DFT results

According to r2SCAN+SOC, Ta2W2Ti [C2/m] has a V/N of 16.8 Å3/atom.
According to DFT-r2SCAN, Zr₃Mo₂ [R3̄m] has a V/N of 19.7 Å3/atom.
According to PET-OMat-S (machine-learned potential), TiRuSi₂ [Pmn2₁] has a V/N of 14.0 Å3/atom.
According to DFT-PBEsol, RbPtO₆I [P312] (-0.8% isotropic strain within the (112̄0) plane) has a V/N of 16.4 Å3/atom.
At the PET-MAD-S 1.6 (machine-learned potential) level, IrB [Immm] shows a V/N of 11.0 Å3/atom.
At the DFT-PBEsol level, Sn3S [R-3c] shows a V/N of 25.3 Å3/atom.
According to DFT-r2SCAN, PdIn₂ [I4/mcm] (+1.6% isotropic strain within the (100) plane) has a V/N of 20.7 Å3/atom.
According to DFT (LDA), Ga₃As₂Sb [P3m1] has a V/N of 24.1 Å3/atom.
At the HISS level, KNaPH [P3m1] shows a V/N of 23.1 Å3/atom.
According to r2SCAN+rVV10, In₅GaAs₂P₂Sb₂ [C2] has a V/N of 28.2 Å3/atom.
According to N12, VO₂(R) has a V/N of 9.6 Å3/atom. Measurements on it find a volume of 9.77 Å³/atom (diffraction).
At the vdW-DF-cx level, S [Cmme] shows a V/N of 23.5 Å3/atom. Experimentally, S (Fddd) has a volume of 25.76 Å³/atom (298 K, diffraction).